DFT results

Hf3CN2 [I4/mmm] was studied in GGA-PBEsol, where its DOS within ~0.2 eV of E_F equals 0.244 states/eV per atom.
Within GGA-PBEsol, an ordered Hg0.4Zn0.6S(11-20) slab [R3m, #160] (5.9 Å film) is found to have a VBM depth below vacuum of 6.00 eV.
A tin substitutional on cadmium in CdMgO4Zn2 [Amm2, #38] (1 in 4) was studied in PBEsol+D3 (remark: doubtful: it includes the strain energy of another functional's geometry), where its substitution energy equals -0.60 eV.
A nanosheet of S3Ti [P21/m, #11] (2 layers) was studied in r2SCAN+D3(BJ), where its cleaving energy equals 0.42 J/m².
Within PET-OMat-S (machine-learned potential), Ge3NiPd2TaTi2 [Amm2, #38] is found to have a compression modulus of 159 GPa.
Within GGA-PBE, a NiPtSi2(100) slab [Pmn21, #31] (5.2 Å film) is found to have a DOS within ~0.2 eV of E_F of 0.479 states/eV per atom.
Si4TaTi [Amm2, #38] was studied in r2SCAN+D3(BJ), where its DOS within ~0.4 eV of E_F equals 0.369 states/eV per atom.
Within GGA-PBEsol, tetragonal O2Zr is found to have a crystallographic density D_x of 6.195 g/cm3 and a mean separation ⟨d⟩ between zirconium and its 4 closest neighbors of 2.068 angstrom. Measurements on it find a density of 6.09 g/cm³ (tetragonal, ceramic, Y2O3-stabilised).
Within PBE+D3(BJ), a nanosheet of 3R-S2Ta (1 layer) is found to have a work function φ of 5.90 eV. As measured, S2Ta (P63/mmc) has a work function of 5.6 eV.
A nanosheet of 3R-MoSe2 [R3m, #160] (1 layer) was studied in PET-OMat-S+D3(BJ) (machine-learned potential), where its cleaving energy equals 0.55 J/m².
A (100)-oriented surface of argutite (GeO2) (8.9 Å film) was studied in HSE06@PBE, where its theoretical E_g (direct) equals 3.946 eV. When bulk GeO2 (rutile, P42/mnm) is measured, the band gap is 4.68 eV.
Within SevenNet-l3i5 (machine-learned potential), a neutral vacancy on the tungsten sublattice (next to 6 S) in ordered WS1.5Te0.5 [P3m1, #156] (24-atom cell, from the pure elements) (remark: doubtful: it includes the strain energy of another functional's geometry) is found to have a ΔE_f of 4.04 eV.